Computed values

crystal  symmetry  system  method  remark  result  lab value
YB12  Fm-3m, cubic  -  DFT-r2SCAN  -  cell volume per atom 8.1 Å^3/atom  volume = 8.11 Å³/atom (diffraction)
BeCdGe2As4  I-4  -  HSE06 with spin–orbit coupling  -  σ/τ at zero doping and T = 600 K 0.00050 ×10¹⁸ per Ω m s; σ/τ at zero doping and T = 900 K 0.020 ×10¹⁸ per Ω m s  -
In3AlP4  P-43m  -  DFT-r2SCAN  -  largest component of the Pockels tensor 2.15 pm/V; largest EO figure of merit n³r 57.4 pm/V; maximum electro-optic figure of merit n³r/ε (ε along the field) 4.91 pm/V; optical index n 2.987  -
MgZn7O8  P3m1  -  DFT-r2SCAN  -  % change in a per 1% change in cell volume 0.32; percent change in lattice parameter c per 1% change in volume 0.35  -
CaV5O7  P2_1/c, monoclinic  -  r2SCAN+U  -  magnetic moment 0.00 μ_B/atom  -
gurimite (Ba3V2O8)  -  -  DFT-r2SCAN  -  F_vib including zero-point energy at 50 K 61 meV/atom; F_vib including zero-point energy at 100 K 58 meV/atom; F_vib including zero-point energy at 200 K 43 meV/atom; F_vib including zero-point energy at 298 K 20 meV/atom; F_vib including zero-point energy at 600 K -86 meV/atom; F_vib including zero-point energy at 1000 K -283 meV/atom  -
herzenbergite (SnS)  -  for T = 300 K  r2SCAN+rVV10  -  median speed of heat-carrying phonons along the lowest-κ direction 1.2 km s⁻¹; median lifetime of heat-carrying phonons along the direction of lowest thermal conductivity 11 ps  -
K4BaV2S8  Ibam, orthorhombic  -  r2SCAN+rVV10  -  first moment of the normalized potassium partial phonon density of states 100 cm^-1; first moment of the normalized barium partial phonon density of states 89 cm^-1; first moment of the normalized vanadium partial phonon density of states 320 cm^-1; first moment of the normalized sulfur partial phonon density of states 212 cm^-1  -
α-TiO  -  for T = 600 K  r2SCAN+U  -  lattice thermal conductivity 9.6 W/m·K; lattice thermal conductivity without isotope scattering 9.7 W/m·K; lattice thermal conductivity including grain-boundary scattering (100 nm grains) 6.8 W/m·K; lattice thermal diffusivity α_L 2.8 mm²/s; isochoric heat capacity Cv 3.49 MJ/(m³ K); heat-capacity-weighted anharmonic linewidth (% of frequency) 1.7  -
InTa7O19  P-6c2, hexagonal  -  DFT-r2SCAN  -  E_above_hull 32 meV/atom; cohesive energy E_c 7.11 eV/atom; density ρ 8.43 g/cc; ΔH_f (incl. SOC) -2.951 eV/atom  -
LaSeCl  Pnma, orthorhombic  for T = 600 K  r2SCAN+rVV10  -  50% thermal conductivity accumulation frequency 54 cm^-1; 90% thermal conductivity accumulation frequency 120 cm^-1  -
NbRhSi  Pnma, orthorhombic  conduction electrons  HSE06 with spin–orbit coupling  -  Seebeck coefficient at 300 K and a carrier concentration of 1e+18 cm⁻³ 9 uV/K; Seebeck coefficient at 300 K and a carrier concentration of 1e+19 cm⁻³ 9 uV/K; Seebeck coefficient at 300 K and a carrier concentration of 1e+20 cm⁻³ 8 uV/K; Seebeck coefficient at 300 K and a carrier concentration of 1e+21 cm⁻³ -9 uV/K  -
AgSbO(SeO3)2  Cmcm, orthorhombic  -  r2SCAN and r2SCAN+rVV10  has imaginary modes  electronic contribution to the dielectric constant 4.03; ε_ion 6.76; optical index n 2.01; linear birefringence 0.178; sub-gap reflectivity R 0.112; electronic dipole polarizability 17.9 Å³ per formula unit  -
Ti7VN8  Fm-3m, cubic  -  DFT-r2SCAN  -  mean linear CTE at 300 K 7.0 10⁻⁶/K; mean coefficient of linear thermal expansion from 300 to 1000 K 8.6 10⁻⁶/K; α_L (full QHA, 300 K) 7.2 10⁻⁶/K; mode-averaged Grüneisen parameter ⟨γ⟩ at T = 300 K 1.80; (∂P/∂T)_V at 300 K 5.9 MPa/K; ΔV_ZP/V_static 0.75 % of volume  -
NiSb2O4  P4_2/mbc, tetragonal  -  r2SCAN+U  -  first moment of the normalized nickel partial phonon density of states 224 cm^-1; first moment of the normalized antimony partial phonon density of states 164 cm^-1; first moment of the normalized oxygen partial phonon density of states 424 cm^-1  -
WMo2O6  P4_2/mnm, tetragonal  for T = 300 K  r2SCAN+U  -  lattice thermal conductivity 26 W/m·K; lattice thermal conductivity without isotope scattering 27 W/m·K; lattice thermal conductivity including grain-boundary scattering (100 nm grains) 13 W/m·K; lattice thermal diffusivity α_L 9.9 mm²/s; isochoric heat capacity Cv 2.62 MJ/(m³ K); heat-capacity-weighted anharmonic linewidth (% of frequency) 0.84  -
WSb2O6  P21  -  DFT-r2SCAN  -  P_s 25.4 μC cm⁻²; barrier height for polarisation switching, upper bound 10.9 meV/atom; upper bound on the polar well depth 10.9 meV/atom; upper bound on the theoretical polarization switching field 7.6 MV/cm; total-energy difference E(nonpolar reference) − E(polar) 10.9 meV/atom  -
CaMg2N2  P-3m1, trigonal  p-type conduction  r2SCAN with spin–orbit coupling  -  Seebeck coefficient at 900 K and a carrier concentration of 1e+18 cm⁻³ 812 uV/K; Seebeck coefficient at 900 K and a carrier concentration of 1e+19 cm⁻³ 613 uV/K; Seebeck coefficient at 900 K and a carrier concentration of 1e+20 cm⁻³ 416 uV/K; Seebeck coefficient at 900 K and a carrier concentration of 1e+21 cm⁻³ 229 uV/K  -
KAlH4P4O14  P-1, triclinic  conduction electrons  HSE06 with spin–orbit coupling  -  Seebeck coefficient at 900 K and a carrier concentration of 1e+18 cm⁻³ -552 uV/K; Seebeck coefficient at 900 K and a carrier concentration of 1e+19 cm⁻³ -355 uV/K; Seebeck coefficient at 900 K and a carrier concentration of 1e+20 cm⁻³ -170 uV/K  -
ordered Ta0.5Nb0.5VO3  R3, rhombohedral  -  r2SCAN+U and HSE06  -  static relative permittivity 18.6  -
CuMg31O32  Pm-3m, cubic  -  DFT-r2SCAN  -  formation enthalpy -2.90 eV/atom  -
ordered Zr0.5Ti0.5O2  P2/c, monoclinic  -  DFT-r2SCAN  -  mean on-site interatomic force constant (IFC) for Zr 296 N/m; mean on-site interatomic force constant (IFC) for Ti 383 N/m; mean on-site interatomic force constant (IFC) for O 224 N/m  -
Pd7Se2  P21/c  -  DFT-r2SCAN  -  one-dimensional rms displacement of Pd atoms at 0 K 0.042 angstrom; one-dimensional rms displacement of Se atoms at 0 K 0.042 angstrom  -
Zn3Sn2O7  Cmc2_1, orthorhombic  -  DFT-r2SCAN  -  cell volume per atom 11.1 Å^3/atom  -